{"compound": "Rh4SiAs", "space_group": "R-3m", "method": "PET-OMat-S (machine-learned potential)", "bulk modulus B [GPa]": 191}
{"compound": "trigonal AlInNAs", "space_group": "No. 156", "method": "MACE-MPA-0 (machine-learned potential)", "V/N [Å^3/atom]": 19.2}
{"compound": "orthorhombic VNa3As2Cl2", "space_group": "No. 42", "system": "at 0.5 GPa", "method": "vdW-DF-cx", "remark": "doubtful", "CBM effective mass [m₀]": 2.57}
{"compound": "greenockite (CdS)", "system": "at 3 GPa", "method": "GGA-PBE", "V/N [Å^3/atom]": 24.8, "expt.": "CdS (P63mc) at ambient pressure: volume 25.12 Å³/atom (diffraction)"}
{"compound": "monoclinic Pt3S2Se4", "space_group": "No. 8", "method": "optB88-vdW", "remark": "doubtful: it includes the strain energy of another functional's geometry", "E_f [eV per atom]": -0.39}
{"compound": "CdZnS2", "space_group": "P3m1", "system": "+2% biaxial strain in the (0001) plane", "method": "HSE06@PBE", "calculated bandgap [eV]": 2.43}
{"compound": "hexagonal-diamond Ge", "space_group": "P63/mmc", "system": "-0.8% biaxial strain in the (10-10) plane", "method": "DFT-LDA", "remark": "doubtful: the k-mesh, or the interpolation on it, may be too coarse; without LO-TO splitting", "ω_max(Γ) [cm⁻¹]": 303, "expt.": "unstrained Ge (4-layer polytype, P63/mmc): highest zone-centre phonon 299 cm⁻¹ (powder, Raman)"}
{"compound": "orthorhombic ZnMg3O4", "space_group": "No. 65", "system": "-1.2% biaxial strain in the (001) plane", "method": "MACE-MPA-0 (machine-learned potential)", "V/N [Å^3/atom]": 9.6}